Calculated properties

HSE06 predicts that SrTiV₂O₈ (space group P3̄m1, #164) (+1.2% equibiaxial strain in (112̄0)) has a V/N of 14.8 Å³ per atom.

PBEsol predicts that CoNiAgAl₃ (space group I4/mmm, #139) has a V/N of 13.0 Å³ per atom.

HSE06 predicts that SrCu₂O₂ (space group I4₁/amd, #141) (+1% equibiaxial strain in (100)) has a V/N of 15.0 Å³ per atom.

PET-MAD-S 1.6+D3(BJ) (machine-learned potential) gives CdSc₂O₄ (space group Fd3̄m, #227) (at 4 GPa) a V/N of 12.5 Å³ per atom.

r2SCAN predicts that Ag2GeS3 (space group Cmc21) (-1.2% uniaxial strain along [010]) has a V/N of 22.3 Å³ per atom. Experiment gives unstrained Ag2GeS3 (Cmc21) a volume of 22.06 Å³/atom (diffraction).

r²SCAN+rVV10 gives Sn₂MnSe₃S₃ (space group Cm, #8) (+0.5% equibiaxial strain in (001)) a V/N of 23.5 Å³ per atom.

r2SCAN gives Lu2Ge2O7 (space group P43212) a V/N of 12.6 Å³ per atom. Experimentally, it has a volume of 12.57 Å³/atom (diffraction).

PET-OMAD-S (machine-learned potential) predicts that CaPdCuGa2 (space group I-4m2) (at 2.5 GPa) has a V/N of 17.3 Å³ per atom.

PBEsol predicts that AcLaTl₂Te₃Se (space group Cm, #8) (Cm chemical order, 50% hetero-pairs) has a V/N of 36.2 Å³ per atom.

MACE-MPA-0 (machine-learned potential) gives YAl₃O₆ (space group R3̄, #148) a V/N of 10.8 Å³ per atom.

PET-OMAD-S (machine-learned potential) predicts that AgZrNO (space group P4/mmm) (at 10 GPa) has a V/N of 11.4 Å³ per atom.

r²SCAN+D3(BJ) predicts that C₄Se₆ (space group P2₁/c, #14) (at 2 GPa) has a V/N of 19.8 Å³ per atom.

r2SCAN gives NbCr4Mo5 (space group P4/mmm) a V/N of 14.2 Å³ per atom.

MACE-MPA-0 (machine-learned potential) predicts that Cd₆S₂Se₃Te (space group Cm, #8) (+1.6% equibiaxial strain in (001)) has a V/N of 30.3 Å³ per atom.

r2SCAN predicts that AuVO₂ (space group R3̄m, #166) (at 15 GPa) has a V/N of 10.9 Å³ per atom.

r²SCAN+rVV10 gives AgAuS₂ (space group C2/m, #12) a V/N of 20.1 Å³ per atom.

PBEsol gives BaSrAgBi (space group F4̄3m, #216) (-1% equibiaxial strain in (111)) a V/N of 32.9 Å³ per atom.

PBEsol gives La5P4S (space group Immm) a V/N of 26.3 Å³ per atom.

PBEsol gives Rh4AuMg3 (space group I41/amd) (at 10 GPa) a V/N of 13.9 Å³ per atom.

r2SCAN predicts that Mo15Sn2Se19 (space group R-3c) (-2% biaxial strain in the (0001) plane) has a V/N of 21.9 Å³ per atom.

r²SCAN+rVV10 gives BaPbRhGe₂ (space group I4mm, #107) a V/N of 23.5 Å³ per atom.

r2SCAN predicts that Cd₃PbS₄ (space group Pm3̄m, #221) has a V/N of 21.9 Å³ per atom.

PBEsol predicts that MnSb₄ (space group Fmmm, #69) has a V/N of 26.0 Å³ per atom.

HSE06 predicts that Cu₄Cd₂HfSnS₈ (space group Amm2, #38) has a V/N of 21.5 Å³ per atom.